When L12 Ti<sub>3</sub>Al is calculated with r²SCAN, the largest site-resolved magnetic moment is 0.45 Bohr magnetons, the magnetic polarization J is 0.00 T, the Fermi-level spin polarization magnitude is 0.00 % and the magnetic energy difference ΔE = E<sub>other</sub> − E<sub>FM</sub> (lowest-energy other order) is -4.9 meV per magnetic atom. When CuIn2Ga2O7 (P63/mmc) is calculated with r²SCAN (remark: the magnetic order is undecided), the largest site-resolved magnetic moment is 0.78 Bohr magnetons, the magnetic polarization J is 0.00 T, the Fermi-level spin polarization magnitude is 0.00 % and the magnetic energy difference ΔE = E<sub>other</sub> − E<sub>FM</sub> (lowest-energy other order) is 0.0 meV per magnetic atom. We ran HSE06 on CuV2O6 (P21/c) (remark: the magnetic order is undecided) and found that its largest site-resolved magnetic moment is 0.76 Bohr magnetons, its magnetic polarization J is 0.10 T and its magnetic energy difference ΔE = E<sub>other</sub> − E<sub>FM</sub> (lowest-energy other order) is 0.0 meV per magnetic atom. In experiments on CuV2O6 (P-1), the ordered moment is 0.72 μB (for Cu, assuming one of two possible magnetic structures, extrapolated to 0 K, by neutron diffraction, on a powder). We ran r²SCAN+U on Ca1 Ni1 O7 P2 (P2<sub>1</sub>/c) (remark: the magnetic order is undecided) and found that its largest site-resolved magnetic moment is 1.70 Bohr magnetons, its magnetic polarization J is 0.09 T and its magnetic energy difference ΔE = E<sub>other</sub> − E<sub>FM</sub> (lowest-energy other order) is 0.0 meV per magnetic atom. When Heusler Co<sub>2</sub>ZnGe is calculated with r²SCAN, the largest site-resolved magnetic moment is 0.76 Bohr magnetons, the magnetic polarization J is 0.00 T, the Fermi-level spin polarization magnitude is 0.00 % and the magnetic energy difference ΔE = E<sub>other</sub> − E<sub>FM</sub> (lowest-energy other order) is -33 meV per magnetic atom. We ran r²SCAN on Co1 Ir2 (P-3m1) and found that its largest site-resolved magnetic moment is 2.00 Bohr magnetons, its magnetic polarization J is 0.00 T, its Fermi-level spin polarization magnitude is 0.00 % and its magnetic energy difference ΔE = E<sub>other</sub> − E<sub>FM</sub> (lowest-energy other order) is -25 meV per magnetic atom. We ran r²SCAN on Fe3As (Pm-3n) and found that its largest site-resolved magnetic moment is 2.74 Bohr magnetons, its magnetic polarization J is 1.88 T, its Fermi-level spin polarization magnitude is 33 % and its magnetic energy difference ΔE = E<sub>other</sub> − E<sub>FM</sub> (lowest-energy other order) is 137 meV per magnetic atom. When Ni1 Pt1 (I4<sub>1</sub>/amd) is calculated with r²SCAN, the largest site-resolved magnetic moment is 0.90 Bohr magnetons, the magnetic polarization J is 0.56 T, the Fermi-level spin polarization magnitude is 68 % and the magnetic energy difference ΔE = E<sub>other</sub> − E<sub>FM</sub> (lowest-energy other order) is 74 meV per magnetic atom. Experimentally, Ni0.5Pt0.5 (alloy, Fm-3m) has an ordered moment of 0.28 μB (for Ni, magnetic diffuse neutron scattering) and a saturation moment per atom of 0.22 μB (average moment per atom). When N9 V7 (P-31m) is calculated with r²SCAN, the largest site-resolved magnetic moment is 0.52 Bohr magnetons, the magnetic polarization J is 0.00 T, the Fermi-level spin polarization magnitude is 0.00 % and the magnetic energy difference ΔE = E<sub>other</sub> − E<sub>FM</sub> (lowest-energy other order) is -42 meV per magnetic atom. We ran r²SCAN on Ce1 Pd3 S4 (Pm-3n) (remark: the magnetic order is undecided) and found that its largest site-resolved magnetic moment is 0.86 Bohr magnetons, its magnetic polarization J is 0.00 T, its Fermi-level spin polarization magnitude is 0.00 % and its magnetic energy difference ΔE = E<sub>other</sub> − E<sub>FM</sub> (lowest-energy other order) is -1 meV per magnetic atom. When Cs1 Pd15 S2 (P-3) is calculated with r²SCAN (remark: the magnetic order is undecided), the largest site-resolved magnetic moment is 0.37 Bohr magnetons, the magnetic polarization J is 0.09 T, the Fermi-level spin polarization magnitude is 21 % and the magnetic energy difference ΔE = E<sub>other</sub> − E<sub>FM</sub> (lowest-energy other order) is 0.0 meV per magnetic atom. When Fe1 Ni12 Os1 Zn2 (P4/mmm) is calculated with r²SCAN, the largest site-resolved magnetic moment is 3.19 Bohr magnetons, the magnetic polarization J is 0.72 T, the Fermi-level spin polarization magnitude is 34 % and the magnetic energy difference ΔE = E<sub>other</sub> − E<sub>FM</sub> (lowest-energy other order) is 12.7 meV per magnetic atom.